Computed values

layered hexagonal AlN, +1.5% equibiaxial strain in (10-10), other strain components zero by HSE06@PBE -> calculated energy gap 4.2 eV [measured: unstrained AlN (wurtzite, P63mc): band gap 6.23 eV]
monoclinic ordered Sn0.625Ge0.375O [Cm] by rVV10 -> calculated energy gap 0.8 eV
Ga3AlO6 [Cm], -1.5% biaxial strain in the (001) plane by mBJ -> calculated energy gap 4.9 eV [measured: Al0.5Ga1.5O3 (alloy, monoclinic beta, C2/m): band gap 5.15 eV (film, XPS energy loss onset)]
orthorhombic Ga3AsSb2 [Imm2], +0.8% (001) biaxial strain by PBEsol -> calculated energy gap 0.0 eV
tetragonal Ca2BiTaO6 [P4/mmm] by PBE -> calculated energy gap 0.0 eV
MgH2 [Pnma] by PBEsol -> calculated energy gap 1.7 eV
HfTiO4 [P21/c], +2% uniaxial strain along [100] by r²SCAN -> calculated energy gap 2.6 eV [measured: HfTiO4 (orthorhombic, Pbcn): optical gap 3.42 eV (nanostructure, nanocrystalline sputtered film, allowed indirect transition, optical transmission)]
rhombohedral In2Ga5P7 [R3m], -0.75% (0001) biaxial strain by PBE -> calculated energy gap 0.8 eV
orthorhombic Co3NiSi8 [Cmmm], -4.5% (001) biaxial strain by PBEsol -> calculated energy gap 0.0 eV
tetragonal YBi2O4Cl [P4/mmm] by r²SCAN -> calculated energy gap 1.8 eV [measured: band gap 2.5 eV (powder, diffuse reflectance)]
monoclinic Cs3AlO3 [P21/c] by HSE06@PBE -> calculated energy gap 4.2 eV
trigonal TaSSe [P3m1], lattice parameters set to HfSSe values by LDA -> calculated energy gap 0.0 eV [measured: unstrained TaSSe (1T, P-3m1): band gap 0 eV (a metal, no gap)]
rhombohedral Li2GeMoO6 [R-3], applied [11-20]–[1-100] shear of +3% by optB88-vdW -> calculated energy gap 2.0 eV
tetragonal NaH2N [P42/ncm] by PBE+D3(BJ) -> calculated energy gap 2.6 eV
GeBi2Sb2Se7 [P3m1] by rev-vdW-DF2 (remark: doubtful: the gap is so narrow that the bands may be crossed or inverted) -> calculated energy gap 0.1 eV
Mg2ZnO3 [P3m1], -2.4% biaxial strain in the (0001) plane by optB88-vdW -> calculated energy gap 2.0 eV